DFT results

hexagonal Mg3Y3PtCu2 (No. 189), at 2 GPa by WC → calculated band gap 0.00 eV
orthorhombic Hg2Pb3S3Se2 (No. 44) by HSE06 → calculated band gap 0.00 eV
monoclinic C22H12S2 (No. 4) by rVV10 → electron effective mass m* 1.90 mₑ
orthorhombic Sr2Fe4GeP3 (No. 38) by PBEsol → cell volume per atom 15.9 A^3/atom
tetragonal Sb2S2Te (No. 139) by WC → mean density of states in a window of roughly ±0.2 eV centred on E_F 0.330 states/eV per atom
rhombohedral Zr3TaSe8 (No. 166) by r2SCAN+rVV10 → mean density of states in a window of roughly ±0.4 eV centred on E_F 0.319 states/eV per atom
Pd9Ni2S (P4/mmm) by r²SCAN → calculated band gap 0.00 eV
cubic PuAl3 (No. 221) by r²SCAN (remark: not the ground state) → mean density of states in a window of roughly ±0.2 eV centred on E_F 1.266 states/eV per atom, mean Fermi speed 2.439 10⁵ m/s, spin polarization ratio near the Fermi energy 68.51 %, maximum local spin moment 4.843 μ_B
tetragonal Mg2HfTiIr2Zn2 (No. 115) by r²SCAN → cell volume per atom 15.8 A^3/atom
tetragonal SrSnO3 (I4/mcm), +3% biaxial strain in the (001) plane, other dimensions held by HSE06 → electron effective mass m* 0.26 mₑ
HfSiSe (P4/nmm) by PBEsol → mass density 9.013 g/cc, average distance from each atom to its closest neighbor 2.663 angstrom, a 3.583 angstrom, unit cell dimension c 8.195 angstrom, Hf-site bond length averaged over the 9 nearest neighbours 2.772 angstrom [measured: density 8.65 g/cm³ (tetragonal, X-ray density), a = 3.63, c = 8.32 Å (diffraction)]
orthorhombic Sr4Ag6AlGa (No. 42) by LDA → mean density of states in a window of roughly ±0.4 eV centred on E_F 0.553 states/eV per atom
rhombohedral PbZnTe2 (No. 160), +1% biaxial strain in the (0001) plane by HSE06+D3 → calculated smallest direct gap 1.192 eV, total energy per atom referenced to zero strain 1.367 meV/atom, average of the two in-plane principal stresses (tension taken as positive) 0.638 GPa
tetragonal CaBi4O6Br2 (No. 139) by r2SCAN+D3(BJ) → cell volume per atom 18.5 A^3/atom
tetragonal Pt2Cu3Al5 (No. 123), +1.2% uniaxial strain along [110] by r²SCAN → a 3.103 angstrom, unit cell dimension c 14.16 angstrom, mass density 8.717 g/cc, average distance from each atom to its closest neighbor 2.584 angstrom, distance from aluminum to the closest atom in its first coordination shell 2.565 angstrom, longest center-to-vertex distance in the Al coordination polyhedron 3.103 angstrom
Ba2FeF6 (I4/mmm), spins alternating (001) planes by HSE06 → net magnetization 0.00 μ_B/atom
monoclinic Co2Cu5Ni5 (No. 12), +1.5% biaxial strain in the (001) plane by r²SCAN (remark: doubtful: the average over energy may be far from the value at the Fermi level itself, and can even change the other way) → mean density of states in a window of roughly ±0.4 eV centred on E_F 0.851 states/eV per atom
SiGe (Pmma) by GFN1-xTB (tight binding) → cell volume per atom 23.1 A^3/atom
Ag7Ge (Fm-3m) by PBEsol → cell volume per atom 16.7 A^3/atom
Zr6Co4AgAu (I4/mmm) by HSE06 → mean density of states in a window of roughly ±0.4 eV centred on E_F 0.827 states/eV per atom
monoclinic C8H5NiS5 (No. 4), at 3 GPa by HISS → calculated band gap 1.38 eV
orthorhombic UGe2 (No. 65) by TASK → mean density of states in a window of roughly ±0.2 eV centred on E_F 0.963 states/eV per atom, spin polarization ratio near the Fermi energy 48.74 %, maximum local spin moment 2.109 μ_B [measured: ordered moment 1.4 μB (orthorhombic, for U, quoted from earlier experiment)]
orthorhombic Cu2Ir (No. 63) by PBEsol (remark: doubtful) → b-axis lattice constant 13.53 angstrom
monoclinic Cs2CdSbH (No. 11) by PET-OMat-S (machine-learned potential) → ΔH_f -0.33 eV atom⁻¹
tetragonal ZrTiPt2Si2 (No. 115) by PBEsol → lowest zone-center optical phonon frequency (negative if imaginary) 104.8 cm-1
trigonal Hf2SnS4Se2 (No. 156), at 1 GPa by MACE-MPA-0+D3(BJ) (machine-learned potential) → cell volume per atom 22.1 A^3/atom
anticotunnite Li2O, at 16 GPa by HSE06 → cell volume per atom 6.6 A^3/atom [measured: Li2O (Fm-3m) at ambient pressure: volume 8.22 Å³/atom (diffraction)]
triclinic Pb4Cd2O4BrCl3 (No. 1), +0.75% biaxial strain in the (010) plane by DSH → calculated smallest direct gap 4.219 eV
monoclinic NbAl6 (No. 12) by PBEsol → Nb-site bond length averaged over the 12 nearest neighbours 2.829 angstrom
tetragonal SrMnAs (No. 129), at 4.5 GPa by PBEsol+DMFT → largest long-lived d-shell local moment in the paramagnetic state 2.328 μ_B, maximum equal-time d-shell moment 2.832 μ_B
hexagonal MoTe2, +2.25% shear strain between [1-100] and [0001] by vdW-DF2 → total energy per atom referenced to zero strain 0.305 meV/atom, shear stress 0.127 GPa
orthorhombic CaLaGaSi (No. 38) by r²SCAN → cell volume per atom 26.0 A^3/atom